DFT results

formula	space group	system	method	remark	work function Φ [eV]	observed
ZnSiSb2(11-20) surface	P3m1, no. 156	6.5 Å film	DFT (PBE)	-	4.8	-
SiWO4(100) surface	Cmmm, no. 65	12.7 Å film	DFT (PBE)	-	5.3	-
FeB-type TiB(001) surface	-	6.8 Å film	r2SCAN meta-GGA	-	3.7	-
CuPbO2	P4mm	sheet, 4 layers	DFT-LDA	doubtful	6.2	-
CrMnAs2	-	(010)-oriented film, about 12 Å thick (on the ordered crystal's own axes), with V for the outermost Cr	r2SCAN meta-GGA	doubtful	3.9	-
PdSn4(001) surface	Ccce, no. 68	9.8 Å film	DFT (PBE)	-	4.3	-
Ag2CuSn	Pmmn	(100) surface, 4.7 Å film	RPBE	-	4.1	-
TiVSi4(010) surface	P21/m, no. 11	3.6 Å film	DFT-LDA	-	4.4	-
In2BP2As(100) surface	I-4m2, no. 119	5.7 Å film	DFT (PBE)	-	4.8	-
AlB2-type ScB2(11-20) surface	P6/mmm, no. 191	10.9 Å film	BLYP	-	3.1	work function = 5 eV (single crystal, (11-20) face, synchrotron X-ray photoemission)
ZrVS2Se2	Pm, no. 6	atomically thin sheet, 1 layer	PBE+D3(BJ)	doubtful	5.4	-
LiAg	-	(110)-oriented film, about 13 Å thick, with Hf for the outermost Li	r2SCAN meta-GGA	-	3.9	-
RuNiSi2(110) surface	P4/mmm, no. 123	6.2 Å film	DFT (PBE)	-	4.7	-
Cu3Au-type MnNi3(111) surface	-	8.2 Å film	DFT (PBEsol)	-	4.6	-
TaS2	-	sheet	r2SCAN meta-GGA	-	6.0	-
NiO	-	(001) film, about 8 Å thick, with Zn for the outermost Ni	DFT (PBE)	-	3.8	-
TiMoC(11-20) surface	P3m1, no. 156	7.5 Å film	DFT (PBEsol)	-	3.6	-
MgIn3(100) surface	I4/mmm, no. 139	11.5 Å film	r2SCAN meta-GGA	-	4.1	-
TiS2	P-3m1, no. 164	atomically thin sheet, 2 layers	optB88-vdW	-	5.9	-
MoNi(110) surface	P4/nmm, no. 129	11.1 Å film	DFT (PBEsol)	-	5.0	-
TaWMo2Si8(010) surface	Cmm2, no. 35	11.8 Å film	DFT (PBEsol)	-	4.5	-
Co2NiSi6	P-3m1	(11-20) surface, 5.6 Å film	DFT (PBEsol)	-	4.9	-
Li2CaSi(110) surface	P4/mmm, no. 123	10.0 Å film	DFT (PBE)	-	3.2	-
NbW4	I4/mmm	(110) surface, 9.0 Å film	r2SCAN meta-GGA	-	4.7	-